Calculated properties

According to MACE-MPA-0 (machine-learned potential), Al2TaNbS8 in C2 (biaxial ε_∥ = -1.5%, (001) plane) has a mean atomic volume of 27.4 Å³/atom.
According to revPBE, a sheet of Fe2SbPSe6 (+1.5% biaxial strain in its plane) has a DOS within ~0.2 eV of E_F of 0.783 states/eV per atom, a spin polarisation of the electronic states near the Fermi level of -78.48 % and a largest local spin magnetic moment μ_spin of 0.809 μ_B.
According to r2SCAN+D3(BJ), BiTeBr in P63mc has a formation energy per atom of -0.64 eV/atom. In experiments on BiTeBr (P3m1), the formation enthalpy is -127.2 kJ/mol (298 K, from decomposition vapour pressure data).
According to PBE+SOC, an isolated sheet of ZrSSe has an ionisation energy of 5.69 eV.
According to PET-OMAD-S (machine-learned potential), Rb2SbNbO6 in Fm-3m has a mean atomic volume of 13.1 Å³/atom.
According to SevenNet-0 (machine-learned potential), FePtPd3Ni3 in P-4m2 (remark: without LO-TO splitting) has a highest optical phonon frequency at Γ of 211 cm-1.
At the GGA-PBEsol level, GeBiSbS4 in I-4m2 shows a formation energy per atom of -0.22 eV/atom.
According to MACE-MPA-0 (machine-learned potential), B1 KF (biaxial ε_∥ = +0.8%, (001) plane) has a mean atomic volume of 20.2 Å³/atom. Experimentally, unstrained KF (Fm-3m) has a volume of 19.11 Å³/atom (diffraction).
According to PET-OMat-S (machine-learned potential), FeNi5 in P-3m1 (remark: without LO-TO splitting) has a highest optical phonon frequency at Γ of 300 cm-1.
At the HSE06@PBE level, an isolated sheet of CaSnO2 shows an ionisation energy of 4.46 eV.
According to PET-OMat-S (machine-learned potential), TiIrAl in P3m1 has a mean atomic volume of 15.3 Å³/atom.
According to r2SCAN+rVV10, WTi2VO8 in Cmm2 has a DOS within ~0.4 eV of E_F of 0.305 states/eV per atom, a spin polarisation of the electronic states near the Fermi level of 73.88 % and a largest local spin magnetic moment μ_spin of 1.896 μ_B.